- CaLaCu4 (Immm), (112) slab: r2SCAN meta-GGA surface energy 0.92 J m⁻²
- Pb3Fe10SnO20 (C2/m), (100) surface, on: cation: r2SCAN+U adsorption energy of CO at a cation site -0.33 eV
- trirutile MgTa2O6: HSE06 hybrid DFT theoretical direct band gap 4.48 eV, theoretical Eg^SOC 4.44 eV; vs experiment: band gap = 4.28 eV (absorption edge in optical transmission), optical gap = 4.28 eV (at an unstated temperature, from the absorption edge in transmission, on a single crystal)
- BaMg2F6 (Pnma): r2SCAN meta-GGA atomic volume 13.7 Å³ per atom
- La6As5Se (C2/m): GGA-PBEsol bulk modulus B 73 GPa
- Lu2O2S (P-3m1): r2SCAN+rVV10 formation energy -3.50 eV/atom
- ZrMnGe (Pnma), (210) slab: r2SCAN meta-GGA (remark: on (210), next to Zr) r2SCAN activation energy for dissociation of adsorbed H2O 0.76 eV, r2SCAN TS energy for H2O dissociation relative to the gas-phase molecule and clean surface -0.233 eV
- Ag (Pm-3m), spin polarization neglected: r2SCAN meta-GGA D_calc 10.15 g/cm³, cohesive energy 2.84 eV/atom, electronic DOS g(EF) 0.298 per eV per atom; vs experiment: Ag (Fm-3m): cohesive energy = 284.9 kJ/mol (enthalpy of atomisation); Ag (cubic, Fm-3m): density = 10.49 g/cm³
- SbO(AsO4) (P2_12_12_1), (011) slab: r2SCAN meta-GGA surface energy 1.39 J m⁻²
- Pt2SeS (P-4m2): DD-r2SCANH with spin-orbit coupling theoretical E_gap 0.97 eV
- Y2BiO2 (I4/mmm), (105) slab: r2SCAN+rVV10 surface energy 1.20 J m⁻²
- RbGeIO6 (P312): r2SCAN meta-GGA formation energy -1.15 eV/atom
- ScSb15O24 (Pm): r2SCAN, averaged at 300 K, over all directions direction-averaged hole mass 5.14 m₀
- TiBe8Sn7As12P4 (P1), (1-10) slab: r2SCAN meta-GGA (remark: may be polar) surface energy 0.93 J m⁻²
- ScPdSn (P-62c), (10-12) slab: r2SCAN meta-GGA surface energy 1.20 J m⁻²
- LaCuGa3 (I4mm), (101) slab: r2SCAN meta-GGA surface energy 1.31 J m⁻²
- BeSiAsP (Cc), Ge on P's site: the study of a defect (r2SCAN, against HSE06's band edges) ΔHf of the defect at EF = E_VBM + Eg/2 in its most favorable growth limit 1.08 eV
- Zr6N (P-31m), hydrogen interstitial defect (H(i)): r2SCAN meta-GGA binding energy of a single interstitial H atom 0.86 eV, change in cell volume induced by one extra hydrogen atom 2.2 Å3, change in total magnetic moment of the cell on adding one H atom 0.00 μB
- ZrCoSi (Imm2): r2SCAN meta-GGA bulk modulus B 161 GPa
- GaRu2O6 (P321): r2SCAN meta-GGA D_calc 6.69 g/cm³, decomposition energy ΔEd (compound minus competing phases) 40 meV/atom, cohesive energy 4.95 eV/atom, electronic DOS g(EF) 0.20 per eV per atom
- SrCa3Hf4O12 (Pm): r2SCAN meta-GGA net magnetic moment μ 0.00 Bohr magnetons per atom
- AgIn3As2Te2 (P-4m2): HSE06+D3 net magnetic moment μ 0.00 Bohr magnetons per atom
- MgC2Se2O6F6 (R-3): HSE06+D3 formation energy -1.35 eV/atom
- ThCo2Ni3 (Cmmm): revTPSS atomic volume 13.4 Å³ per atom
- Fe5Pd7 (C2/m), (311) surface: r2SCAN meta-GGA surface energy 1.65 J m⁻²
- SrB2S4 (R-3): r2SCAN+rVV10 modulus of rigidity 11 GPa, Young's modulus of elasticity 29 GPa
- Bi2MgSnO6 (P2_1/c): the study of doping limits (r2SCAN+rVV10, against HSE06's band edges) p-type Fermi level limit above Ev 1.09 eV, EC − EF at the n-type doping limit 2.11 eV
- Tl2SrTe2 (R-3m): optB86b-vdW formation energy -0.86 eV/atom
- CoRuO4 (Cmmm), (131) surface: r2SCAN meta-GGA WF 6.05 eV
- Ba5V3O12F (P6_3/m): G0W0 from r2SCAN theoretical QP gap at the G0W0 level 6.63 eV
- Hf3SiN2 (P6_3/mmc): GGA-PBEsol bulk modulus B 217 GPa
- Mg3Ag3Au2 (Pmmm): r2SCAN meta-GGA atomic volume 17.6 Å³ per atom